Formula; Space group; Case; lab value; Method; Remark; Atomic volume [Å³/atom]
orthorhombic SiO₂; Cmcm, No. 63; -; SiO2 (P3221): volume 13.03 Å³/atom (diffraction); MACE-MPA-0 (machine-learned potential); -; 18.1
orthorhombic Hf₂ZrNbSi₄; Pmm2, No. 25; -; -; PET-MAD-S 1.6 (machine-learned potential); -; 17.4
rhombohedral NaY₂FeO₆; R3̄, No. 148; +3% [0001] uniaxial strain; -; r2SCAN meta-GGA; -; 11.9
tetragonal ordered HgSe₀.₈Te₀.₂; I4̄m2, No. 119; -; -; Stillinger-Weber (force field); -; 29.2
cubic V₆SiAs; Pm3̄, No. 200; -0.5% [001] uniaxial strain; -; DFT (PBE); -; 13.1
orthorhombic Mn₂Fe₂PtNi₃; Amm2, No. 38; -0.5% [100] uniaxial strain; -; PET-OMat-S (machine-learned potential); -; 12.4
monoclinic ZrGe₃O₈; Pm, No. 6; -; -; MACE-MPA-0 (machine-learned potential); -; 14.9
wurtzite AlN; P63mc; -; volume 10.43 Å³/atom (diffraction); SevenNet-0 (machine-learned potential); -; 10.6
SnO2; P6422; -; SnO2 (P42/mnm): volume 11.91 Å³/atom (diffraction); DFT (PBEsol); -; 22.5
Ni2Al5; R-3m; -0.8% biaxial strain in the (0001) plane; -; DFT (PBEsol); -; 13.8
tetragonal Ag₆InSi; P4/mmm, No. 123; +1.5% biaxial strain parallel to (001); -; DFT (PBE); -; 18.3
tetragonal NiFe₂Co; I4/mmm, No. 139; -; -; MEAM (force field); doubtful: it relaxed to a cell whose proportions differ from the given one's by over 8%; 11.5
Lu2Zn17; R-3m; +2.4% biaxial strain in the (0001) plane; unstrained Lu2Zn17 (R-3m): volume 15.85 Å³/atom (diffraction); PET-OMAD-S (machine-learned potential); -; 15.4
monoclinic W₅Mo₂C₇; Cm, No. 8; +1.2% [001] uniaxial strain; -; PET-OMAD-S (machine-learned potential); -; 10.3
trigonal CuGaSSe; P3m1, No. 156; +0.5% biaxial strain parallel to (112̄0); -; DFT (PBE); -; 21.6
cubic ErGa₃; Pm3̄m, No. 221; pressure: 10 GPa; ErGa3 (Pm-3m) at ambient pressure: volume 18.67 Å³/atom (diffraction); DFT (PBEsol); -; 16.2